compound, space group, method, remark, result, measured
orthorhombic Sn2ZnNa, "C2221, no. 20", r2SCAN, -, formation enthalpy -0.1 eV per atom, -
orthorhombic MnKHO, "Cmce, no. 64", a test of r2SCAN+rVV10's magnetic order (no splitting calculated), -, mean altermagnetic spin-splitting energy calculated with the HSE06 hybrid functional 0.000 eV, -
alpha-sodium antimony disulfide, -, r2SCAN, -, atomic volume 25 A^3/atom, NaSbS2 (P-1): volume = 23.95 Å³/atom (diffraction)
CsBiSI2, P21/m, HSE06, -, theoretical E_gap 2.2 eV, -
tetragonal TlRbGeO4, "I-4, no. 82", HSE06, -, formation enthalpy -1.3 eV per atom, -
monoclinic CoMnGeSi, "P21, no. 4", r2SCAN, the magnetic order is undecided, maximum on-site magnetic moment 2.35 μB; magnetisation μ0M 0.00 T; magnitude of the spin polarization at the Fermi level 0.0 %; magnetic energy difference ΔE = E_other − EFM (lowest-energy other order) -1.4 meV per magnetic atom, -
orthorhombic PtVTa2, "Ama2, no. 40", PBE, -, maximum on-site magnetic moment 0.47 μB; magnetisation μ0M 0.10 T; magnitude of the spin polarization at the Fermi level 31 %; magnetic energy difference ΔE = E_other − EFM (lowest-energy other order) 2 meV per magnetic atom, -
orthorhombic TiK2Se3, "Cmc21, no. 36", PBE, -, formation enthalpy -1.2 eV per atom, -
monoclinic OsLa2LiO6, "C2/m, no. 12", HSE06, -, atomic volume 12 A^3/atom, -
orthorhombic BiMnBaSb, "Imm2, no. 44", r2SCAN, -, atomic volume 32 A^3/atom, -
cubic LiCsGe2, "Fd-3m, no. 227", r2SCAN, -, atomic volume 31 A^3/atom, -
HSi2O3F, C2, r2SCAN, -, formation enthalpy -2.5 eV per atom, -